compound & space group & system & observed & method & result \\
\hline
SiSe$_{2}$ & - & sheet & - & r2SCAN & valence band maximum below the vacuum level 5.98 eV \\
CsCl-type MnRh & - & (001)-plane biaxial strain: -1% & - & PBEsol & calculated density 9.910 g cm⁻³; average nearest-neighbor distance 2.581 Å; minimum first-shell distance around Rh 2.581 Å; largest Rh–ligand distance in the first coordination shell 2.581 Å; ε$_{zz}$ (z normal to the (001) plane) 1.201 % \\
GeBi$_{4}$Te$_{7}$ & P$\bar{3}$m1 & (0001)-plane biaxial strain: -3% & - & rev-vdW-DF2 & ε$_{zz}$ (z normal to the (0001) plane) 3.359 % \\
CdHg$_{4}$Se$_{5}$ & I$\bar{4}$m2 & - & - & r2SCANh & theoretical band gap 0.16 eV \\
HfTi$_{2}$VO$_{8}$ & P2 & ε_[010] = +2%, uniaxial & - & LDA & average volume per atom 11.5 Å³/atom \\
HfWS2Se2 & - & sheet, on the lattice of HfZrS2Se2 & - & PBE & average nearest-neighbor distance 2.544 Å; height difference Δz between the highest and lowest atoms 3.127 Å; ⟨d⟩ from the W site to its 6 NNs 2.575 Å \\
Sc$_{2}$GeHfO$_{7}$ & Cm & (001)-plane biaxial strain: +1% & - & r2SCAN & a 6.668 Å; unit-cell edge length b 8.877 Å; unit cell dimension c 5.193 Å; calculated density 5.007 g cm⁻³; average nearest-neighbor distance 1.880 Å; minimum first-shell distance around Ge 1.727 Å \\
Al3As2Sb & I-4m2 & - & - & PBE & calculated density 3.807 g cm⁻³; average nearest-neighbor distance 2.533 Å; a 4.174 Å; ⟨d⟩ from the Al site to its 4 NNs 2.555 Å \\
AuSbO$_{2}$ & R$\bar{3}$m & at 10 GPa & - & PBEsol & average volume per atom 15.6 Å³/atom \\
stannite ZnCu2GeS4 & I-42m & lattice parameters set to Cu2ZnSnS4 values & - & PBEsol & elastic modulus C$_{33}$ 91.71 GPa; elastic modulus C$_{44}$ 47.98 GPa \\
VO$_{2}$ & Fm$\bar{3}$m & - & - & r2SCAN & density of states at the Fermi level 0.541 states/eV per atom; average electron speed at the Fermi level 1.528 10⁵ m/s; spin polarisation of the electronic states near the Fermi level 100 %; max. atomic spin moment m$_{s}$ 0.987 μ_B; energy relative to the I4/m phase 265.7 meV/atom \\
TaNb3C4 & Pmm2 & +1.2% biaxial strain in the (100) plane & - & PBEsol & DOS near E$_{F}$ (about ±0.4 eV) 0.229 states/eV per atom; strain energy E$_{s}$ 7.008 meV/atom; half-trace of the in-plane stress tensor (compression negative) 8.025 GPa \\
SnGeTe$_{2}$ & P4/mmm & - & - & LDA & average volume per atom 28.1 Å³/atom \\
CaLu$_{2}$CrO$_{6}$ & R$\bar{3}$ & same cell size and shape as CaLa$_{2}$CrO$_{6}$ & - & PBEsol & DOS near E$_{F}$ (about ±0.2 eV) 0.541 states/eV per atom; spin polarisation of the electronic states near the Fermi level 100 %; max. atomic spin moment m$_{s}$ 1.898 μ_B \\
fluorite-type Al$_{2}$Cu & Fm$\bar{3}$m & (001)-plane biaxial strain: -1% & unstrained Al2Cu (I4/mcm): volume 14.96 Å³/atom (diffraction) & PBEsol & average volume per atom 15.4 Å³/atom \\
MgCd$_{2}$Zn$_{3}$O$_{6}$ & Cm & (100)-plane biaxial strain: +3.6% & - & HSE06@PBE & theoretical band gap 2.02 eV \\